First-principles data

At the HSE06 hybrid DFT level, a 2D slab of S1 Se1 W1 (biaxially strained in plane by +1%) (remark: doubtful) shows an electron affinity of 4.0 eV.
At the DFT (PBE) level, La2 Mo1 O6 (I4̄2m, tetragonal) shows a volume of 17 Å³/atom. As measured, La2 Mo1 O6 (I-42m) has a volume of 14.85 Å³/atom (diffraction).
According to DFT (PBEsol), Hf1 N4 Ti3 (Cmmm, orthorhombic) (+1% (001) biaxial strain) has a volume of 10 Å³/atom.
According to DFT (PBEsol), forsterite (Mg2SiO4) (Pnma) (at 1.5 GPa) has a lowest optical phonon at the zone centre (negative if imaginary) of 100.9 cm⁻¹, a mean electronic relative permittivity of 2.871 and a long-wavelength refractive index (mean over directions) of 1.694. In experiments on Mg2SiO4 (orthorhombic, Pnma) at ambient pressure, the refractive index is 1.65 (at 589 nm).
According to HSE06 hybrid DFT, bismuth scandate (BiScO₃) (R3c, rhombohedral) has a calculated band gap of 4.2 eV.
According to SevenNet-l3i5 (machine-learned potential), B1 In1 N2 (P3m1, trigonal) (remark: doubtful: the cell is unstable against strain in DFT) has an elastic constant C11 of 87.62 GPa, an elastic constant C12 of 326.0 GPa, an elastic constant C13 of 123.8 GPa, an elastic constant C33 of 491.1 GPa and an elastic constant C44 of 50.56 GPa.
At the DFT-LDA level, Ba1 S2 Sn1 (P2₁/c, monoclinic) (+1% (010) biaxial strain) shows a longest distance from S to its first shell of neighbours of 2.610 Å and a strain normal to the (010) plane of -0.570 %.
According to MACE-MPA-0 (machine-learned potential), delta-hafnium nitride (pressurized to 20 GPa) (remark: without LO-TO splitting) has a top optical phonon of 458 cm-1.
According to MACE-MPA-0 (machine-learned potential), HfCrTiN3 (P3m1) (remark: not the ground state) has an energy of formation of -1.3 eV/atom.
According to DFT (PBE), Ca2 Li1 Mg1 (Fm3̄m, cubic) has a volume of 31 Å³/atom.
According to SCAN, N2 Ru1 Ta1 (P6̄m2, hexagonal) has a volume of 10 Å³/atom.
According to DFT (PBEsol), Cr2 O3 S3 (Cmmm, orthorhombic) (remark: without LO-TO splitting) has a top optical phonon of 813 cm-1.